Calculated properties

| formula | space group | system | method | remark | result | measured |
|---|---|---|---|---|---|---|
| Pd6Ge2Si | P3, #143 | As_Ge (9-fold site), site fraction 1/6 | PBE | doubtful: it includes the strain energy of another functional's geometry | ΔE_sub 0.36 eV | - |
| InGa2AlAsN3 | Cm | - | r2SCAN | - | average nearest-neighbor distance around N (CN = 4) 2.067 Å; average nearest-neighbor distance around As (CN = 4) 2.443 Å | - |
| BiSbSe3 | - | nanosheet | LDA | - | IP 5.89 eV | - |
| bulk Janus 3R-MoSSe | - | nanosheet, 4L | rev-vdW-DF2 | doubtful | CBM depth below vacuum 3.83 eV | - |
| TaN | - | (10-10) film, about 8 Å thick, with Nb for the outermost Ta | PBEsol | - | E_vac − EF 4.08 eV | - |
| ordered Hf0.5Zr0.5O2(1 0 0) slab | Pmmn, #59 | slab thickness = 7.2 Å | PBE | - | CBM depth below vacuum 2.32 eV | - |
| SbInSeTe2 | R3m, #160 | nanosheet, thickness 1 layer | LDA | doubtful | CBM depth below vacuum 4.51 eV | - |
| InCuSe2 | Pmn21, #31 | - | PET-MAD-S 1.6 (machine-learned potential) | without LO-TO splitting | top zone-centre optical mode 233 cm⁻¹ | InCuSe2 (I-42d): highest zone-centre phonon = 212 cm⁻¹ (unpolarised far-infrared reflectivity) |
| HfN(10-10) slab | P63/mmc, #194 | slab thickness = 10.8 Å | PBE | doubtful: it includes the strain energy of another functional's geometry | E_surf 2.08 J/m^2 | - |
| ZrN | P63/mmc | neutral H interstitial, 36-atom cell | LDA | - | DOS near EF (about ±0.4 eV) 0.257 states/eV per atom | - |
| ordered Hf0.5Zr0.5SSe | Pm, #6 | neutral Hf_i, supercell size: 24 atoms | r2SCAN+D3(BJ) | - | largest atomic shift in the host crystal 0.175 Å | - |
| NiSi | Pmmn | (001) surface, 4.7 Å film | r2SCAN | - | E_surf 1.82 J/m^2 | - |
| BN | P-6m2, #187 | nanosheet, thickness 1 layer | LDA | - | IP 6.08 eV | - |
| ordered Sr0.5Ca0.5Fe2As2 | Cmmm, #65 | - | MACE-MPA-0 (machine-learned potential) | - | Hill shear modulus 38.00 GPa; polycrystalline Young's modulus (Hill) 98.52 GPa; maximum phonon frequency at Γ (simulation cell) 272.8 cm⁻¹; mixing energy relative to SrFe2As2 and CaFe2As2 in the I4/mmm structure 11.18 meV per atom; VRH Poisson's ratio 0.296; longitudinal sound velocity vl (polycrystalline) 4.598 km/s | - |
| Nb2AsP | Imm2 | - | PBE | - | DOS near EF (about ±0.2 eV) 0.168 states/eV per atom | - |
| ordered Sc0.5Al0.5N | R-3m, #166 | neutral O_i, relative to the pure elements, supercell of 28 atoms | MACE-MPA-0 (machine-learned potential) | - | defect formation enthalpy ΔHf 1.42 eV | - |